{"compound": "chalcostibite copper antimony disulfide", "space_group": "No. 62", "method": "r2SCAN+rVV10", "density [g/cm³]": 5.04, "energy above competing phases [meV/atom]": 2, "cohesive energy [eV/atom]": 3.60, "experimental value": "density = 4.95 g/cm³ (chalcostibite, natural mineral)"}
{"compound": "stannite Cu2ZnGeTe4", "method": "r2SCAN+rVV10", "transmittance of daylight through a film 10 nm thick [%]": 51, "plasmonic quality −ε1/ε2 at 633 nm": 0.00, "reflectance at 633 nm [%]": 29, "contrast of the reflectance between polarisations at 633 nm [points]": 0, "mean ε2 of the transitions between bands from 800 to 2500 nm": 7.8, "mean absorption of a small sphere in water from 700 to 1350 nm [μm² per μm³]": 4.8}
{"compound": "ScHf3", "space_group": "Cmcm", "method": "isotropic Eliashberg theory in r2SCAN", "superconducting temperature by isotropic Eliashberg theory in r2SCAN [K]": 0.0}
{"compound": "Zr6CuO", "space_group": "P-1", "system": "(121) surface", "method": "r2SCAN meta-GGA", "surface energy [J/m²]": 1.64}
{"compound": "Er2CTe", "space_group": "R-3m", "system": "temperature: 300", "method": "Boltzmann equation in r2SCAN+rVV10", "remark": "without scattering by electrons; metallic, and in good metals electrons carry most of the heat; the lattice part leaves out scattering by electrons, so may be too high", "mean lattice thermal conductivity in r2SCAN with dispersion forces at 300 K [W/(m K)]": 8.1, "lattice thermal conductivity in its worst direction at 300 K by the Boltzmann equation in r2SCAN [W/(m K)]": 8.00, "ratio of the best direction's lattice thermal conductivity to the worst's at 300 K by the Boltzmann equation in r2SCAN": 1.05}
{"compound": "Bi2Te", "space_group": "No. 164", "method": "optB86b-vdW", "formation energy [eV per atom]": -0.12}
{"compound": "TmB2C2", "space_group": "No. 127", "method": "r2SCAN meta-GGA", "share of the positive part of the expansion at 300 K that modes with a negative Grüneisen parameter cancel, by r2SCAN [%]": 0.00, "mean linear thermal expansion at 300 K in the full quasi-harmonic approximation by r2SCAN [10⁻⁶/K]": 6.7}
{"compound": "LaPd2Ga3", "space_group": "P6/mmm", "method": "r2SCAN meta-GGA", "volume [Å³ per atom]": 18.3, "experimental value": "volume = 18.29 Å³/atom (diffraction)"}